Computed values

Formula	Space group	System	experimental value	Functional	Remark	Result
LiBiO₂	P2₁/m, No. 11	-	-	PBE0	-	theoretical Eg (direct) 4.180 eV
MgRh₄ZnGa₂	I-4m2, No. 119	-	-	SOGGA	doubtful: it includes the strain energy of another functional's geometry	energy difference ΔE with respect to the P4/mmm arrangement having 100% dissimilar-atom pairs 7.244 meV/atom
CsBe₄As₃	P4/mmm, No. 123	under uniaxial strain of -1.5% in the [001] direction	-	HSE06	-	a 3.803 Å; unit-cell parameter c 10.24 Å; density 4.412 g/cm^3; avg. NN distance rNN 2.444 Å; minimum first-shell coordination distance d_min of Be 2.252 Å; longest Be–X distance (X = first-shell neighbor) 2.894 Å
WPt2Co	Cmcm	at 4 GPa	-	PBEsol	-	a 5.314 Å; lattice parameter b 9.425 Å; unit-cell parameter c 4.368 Å; density 19.22 g/cm^3; avg. NN distance rNN 2.621 Å; minimum first-shell coordination distance d_min of W 2.621 Å
Zn₃N₂	Fmmm, No. 69	under uniaxial strain of -3.6% in the [001] direction	-	LDA	-	mean density of states in a window of roughly ±0.2 eV centred on EF 0.062 states/eV per atom
B₂PAs	R3m, No. 160	under biaxial strain of -1.2% in the (10-10) plane	-	GFN1-xTB (tight binding)	-	electron effective mass 0.40 mₑ
Cd₃Sn₂S₂Te₃	R3m, No. 160	lattice fixed to that of Mg₃Sn₂S₂Te₃	-	r2SCAN	-	avg. NN distance rNN 2.882 Å; mean bond length between the Cd site and its 6 nearest neighbours 2.888 Å
HgCu₅	Amm2, No. 38	-	-	RPA@r2SCAN	-	E_f 0.07 eV/atom
MnPt₃Ni₄	P4/mmm, No. 123	+1% equibiaxial strain in (001), other strain components zero	-	PBEsol+DMFT	not the ground state	maximum PM-phase persistent d-shell moment 3.536 Bohr magnetons; largest instantaneous d-electron local moment 3.695 Bohr magnetons
CdHg₃S₄	Pmm2, No. 25	-	-	revPBE0	doubtful: it includes the strain energy of another functional's geometry	relative energy E_rel (reference: I-42m ordering) -0.082 meV/atom
S2As2O9	P21/c	at 0.5 GPa	S2As2O9 (P21/c) at ambient pressure: volume 14.13 Å³/atom (diffraction)	rVV10	-	volume per atom 13.6 Å^3/atom
ilmenite-type ZnSiO₃	R-3, No. 148	under uniaxial strain of +1.2% in the [0001] direction	-	Hartree-Fock	-	theoretical Eg (direct) 15.49 eV
CdZn3S3Se	Cm	on the lattice of MgZn3S3Se	-	GW (G0W0 from HSE06)	-	theoretical Eg (direct) 3.224 eV
Rb₂PbBr₂I₂	I4/mmm, No. 139	-	-	PBEsol	-	orientationally averaged effective hole mass (harmonic average) 0.291 mₑ
Ba2WGaO6	Fm-3m	-	-	optPBE-vdW	-	mean density of states in a window of roughly ±0.2 eV centred on EF 0.693 states/eV per atom; VRH shear modulus G 79.65 GPa; aggregate Young's modulus Y (VRH) 204.1 GPa; elastic tensor component C11 234.9 GPa; elastic tensor component C12 116.0 GPa; elastic tensor component C44 96.87 GPa
tetragonal SrRuO₃	I4/mcm, No. 140	1.5 GPa	-	PBEsol+DMFT	-	maximum PM-phase persistent d-shell moment 1.181 Bohr magnetons; largest instantaneous d-electron local moment 1.838 Bohr magnetons; mass enhancement factor 2.529